DFT results

## GaIn2P3 (P3m1)
SevenNet-l3i5 (machine-learned potential) results
cell volume per atom: 24.6 Å³/atom

## MoAlN2 (P-3m1), at 6 GPa
PET-MAD-S 1.6 (machine-learned potential) results
cell volume per atom: 9.0 Å³/atom

## GeSc2Te4 (I-4m2)
GGA-PBE results
cell volume per atom: 29.6 Å³/atom

## β-tin(IV) nitride (P6_3/m), +3% (0001) biaxial strain
PET-MAD-S 1.6 (machine-learned potential) results
cell volume per atom: 17.5 Å³/atom

## HfMo2N3 (C2/m)
r²SCAN results
cell volume per atom: 10.6 Å³/atom

## ZrW2N3 (I4/mmm)
GGA-PBE results
cell volume per atom: 10.7 Å³/atom

## AlPtW3Nb3 (R3)
revPBE results
cell volume per atom: 16.7 Å³/atom

## Ta2HfC3 (P-3m1), -3.6% (0001) biaxial strain
SevenNet-0 (machine-learned potential) results
cell volume per atom: 11.2 Å³/atom

## Sn4PbSe5 (I4/mmm)
r²SCAN results
cell volume per atom: 27.7 Å³/atom

## AlInCu2O4 (P2/m)
GGA-PBE results
cell volume per atom: 12.3 Å³/atom

## In2GeSiO7 (Cm), +0.75% biaxial strain in the (100) plane
GGA-PBE results
cell volume per atom: 13.0 Å³/atom

## 413 MAX phase AlTi4N3, -2% (0001) biaxial strain
PET-MAD-S 1.6 (machine-learned potential) results
cell volume per atom: 11.0 Å³/atom
measured: unstrained AlTi4N3 (P63/mmc): volume = 11.33 Å³/atom (diffraction)

## Al2In3As4Sb (Cm)
r²SCAN results
cell volume per atom: 27.4 Å³/atom

## Ge5SiN8 (Pm)
CHGNet 0.3.0 (machine-learned potential) results
cell volume per atom: 12.4 Å³/atom

## NiPtCo2 (Cmmm), -1.5% uniaxial strain parallel to [001]
PET-OMat-S (machine-learned potential) results
cell volume per atom: 12.2 Å³/atom

## CoPtFeMn (Pmmm), +0.5% (100) biaxial strain
PET-OMat-S (machine-learned potential) results
cell volume per atom: 11.6 Å³/atom